Compound & Symmetry & Case & Theory & Remark & Result & observed \\
\hline
NbTaTiC₃ & Pm, no. 6 & Vac_{C}⁰ (site 3 of 6), calculated in a cell of 24 atoms & PBEsol & - & density of states within about 0.4 eV of the Fermi level 0.335 states/eV per atom & - \\
Sc₃Y₂N₅ & C2/m, no. 12 & - & PET-MAD-S 1.6 (machine-learned potential) & - & volume 12.7 Å³ per atom & - \\
disilver selenide & P2₁2₁2₁, no. 19 & (100) face, 4.5 Å slab & HSEsol & - & electron affinity 4.04 eV & - \\
NbSnS2Se2 & Pm & sheet, 1 layer & r2SCAN+rVV10 & doubtful: it includes the strain energy of another functional's geometry & energy of formation -0.69 eV per atom & - \\
In2SeS & P-3m1 & - & rSCAN & - & hole mass (harmonic mean over directions) 0.259 m_e & - \\
beta-Sn3N4 & P63/m & (0001) surface, 3.4 Å film & PBEsol & - & ionization potential 6.14 eV & Sn3N4 (Fd-3m): ionisation energy = 5.9 eV (film) \\
dirhodium trioxide & R3̄c, no. 167 & (0001) face, 7.0 Å slab & HSE06 & - & computed band gap 1.74 eV & bulk Rh2O3 (corundum, R-3c): optical gap = 1.22 eV (298 K, indirect, reflectance) \\
zincblende Si₀.₅Ge₀.₅ & - & - & PBE & - & bulk modulus 74 GPa & - \\
ordered AlP₀.₂As₀.₈ & I4̄m2, no. 119 & - & PBE & - & computed widest gap near the Fermi level 1.428 eV; computed gap between filled and empty levels 1.428 eV & - \\
Ga₃Te₂Se & Cm, no. 8 & As_{Te} (site 1 of 4), doped with 8.33% arsenic & PBE+D3(BJ) & - & lattice constant a 16.57 Å; lattice constant b 4.012 Å; lattice constant c 10.24 Å; mean distance from the doped site to its 3 nearest neighbours 2.463 Å; change in volume per atom -1.617 % & - \\
ordered Sn₀.₂₅Si₀.₇₅ & P1, no. 1 & Al_{Si} (site 9 of 9), 1 of 18 replaced & PBEsol & - & substitution energy 0.40 eV & - \\
ordered Cs₀.₅Rb₀.₅O & Imm2, no. 44 & (100) face, 6.3 Å slab & HSE06@PBE & - & ionization potential 3.24 eV & - \\
Ta2N & P-31m & - & PBE & - & lattice constant a 5.314 Å; lattice constant c 4.957 Å; density 15.45 g/cm³; mean distance to the nearest neighbour 2.156 Å; mean distance from N to its 6 nearest neighbours 2.165 Å & a = 5.255, c = 4.919 Å (trigonal); Ta2N (hexagonal): density = 15.81 g/cm³ \\
CGeSi4 & Imm2 & (010) surface, 7.2 Å film & PBEsol & - & surface energy 1.15 J/m² & - \\
rhombohedral LaAlO3 & R-3c & - & r2SCAN0 & - & computed band gap 6.65 eV & band gap = 5.6 eV (perovskite) \\
MoSeTe & P6₃mc, no. 186 & - & rev-vdW-DF2 & - & hole mass (harmonic mean over directions) 1.176 m_e; shear modulus (Hill average) 33.71 GPa; Young's modulus (Hill average) 81.27 GPa; elastic constant C11 149.9 GPa; elastic constant C12 35.33 GPa & - \\